Simulation summary

We ran GGA-PBEsol on CuAsSe₂(100) surface in Pna2₁ (t_film = 3.8 Å) and found that its ionization potential is 4.84 eV.
When zircon-type HfSiO₄(110) surface (t_film = 7.0 Å) is calculated with r²SCAN, the ionization potential is 8.20 eV.
When an isolated sheet of PbI₂ in P3m1 (N = 3 layers) is calculated with r²SCAN, the ionization potential is 6.46 eV.
We ran GAM on cubic K₂GeF₆(110) surface (t_film = 5.8 Å) and found that its ionization potential is 8.44 eV.
When an isolated sheet of orthorhombic GeS (N = 4 layers) is calculated with rev-vdW-DF2, the ionization potential is 5.08 eV. In experiments on GeS (orthorhombic (GeS-type, Pnma)), the ionisation energy is 5.7 eV (photoemission).
When CsAcTe₂(112̄0) surface in R3̄m (t_film = 4.8 Å) is calculated with HSE, the ionization potential is 5.24 eV.
When Sc₂Ga₃AlN₆(100) surface in C2/m (t_film = 13.6 Å) is calculated with rev-vdW-DF2, the ionization potential is 4.48 eV.
We ran HSE on a sheet of SnTe in Pnma (2 layers) and found that its ionization potential is 4.24 eV.
When an isolated sheet of YI₃ is calculated with GGA-PBEsol, the ionization potential is 5.78 eV.
We ran N12 on ordered Cd₀.₅Zn₀.₅S(110) surface in Pmc2₁ (t_film = 6.8 Å) and found that its ionization potential is 5.87 eV.
When the (110) surface of MgHg2SSe2 in Cmc21 (12.6 Å film) is calculated with r²SCAN, the ionization potential is 5.94 eV.
We ran HSE on the (11-20) surface of Cd4ZnS4Te in R3m (4.1 Å film) and found that its ionization potential is 6.46 eV.